First-principles data

r2SCAN+rVV10 predicts that (H₃O)₈Sn₃(XeCl₄)Cl₂₀·32H₂O (space group P-1, No. 2) (ISPIN = 1) has a heat of formation of -1.0 eV atom⁻¹.
DFT-r2SCAN predicts that the (100) surface of PbSi9O20 (space group I-4) has a surface energy of 1.8 J/m².
DFT-r2SCAN gives palmierite-type Sr₃V₂O₈ a volume per atom of 14 Å^3/atom. Experiment gives Sr3V2O8 (R-3m) a volume of 14.10 Å³/atom (diffraction).
DFT-r2SCAN predicts that RbInSe2 (space group I-42d) has a heat of formation of -1.1 eV atom⁻¹.
DFT-r2SCAN gives Ba₃Au(PF₆)₈ (space group Fmm2, No. 42) a volume per atom of 15 Å^3/atom.
DFT-r2SCAN gives V₁₆Cd₈C₁₁ (space group R-3m, No. 166) a volume per atom of 12 Å^3/atom.
DFT-r2SCAN gives Sr₃PtHfSnO₉ (space group P2₁/c, No. 14) a total magnetic moment per atom of 0.0 μ_B/atom.
DFT-r2SCAN predicts that RuRh (space group P-3m1, No. 164) has a bulk modulus B of 306 GPa.
DFT-r2SCAN predicts that Ti₆N₇ (02-21) (space group R-3, No. 148) has a work function of 3.5 eV.
DFT-r2SCAN predicts that Fe₁₃Co₃ (101) (space group P4/mmm, No. 123) has a surface energy of 2.6 J/m².
DFT-r2SCAN predicts that EuZr₃C₂N₂ (0001) (space group R-3m, No. 166) has a surface energy of 1.8 J/m².
DFT-r2SCAN predicts that the (100) surface of MgThO3 (space group Pnma) has a surface energy of 1.2 J/m².
r2SCAN, against HSE06's band edges predicts that phosphorus at the sulfur position in Ag₂BeSiS₄ (space group I-4, No. 82) has a donor ionisation energy (E_C − E_D) of 2.97 eV, an acceptor transition level relative to the valence band maximum of 1.41 eV, a depth of the defect's deepest level from the nearer band edge of 1.41 eV, a peak position of the acceptor luminescence band of 1.75 eV and a classical energy barrier to non-radiative capture at the defect of 3.58 eV.
DFT-HSE06 predicts that Cu₄TiS₄ (space group R3m, No. 160) has a heat of formation of -0.8 eV atom⁻¹.
DFT-r2SCAN predicts that Mo₅PtGe₂ (100) (space group I4/mcm, No. 140) has a work function of 4.0 eV.
DFT-r2SCAN gives MgPd₂Pb (110) (space group Fm-3m, No. 225) a work function of 4.2 eV.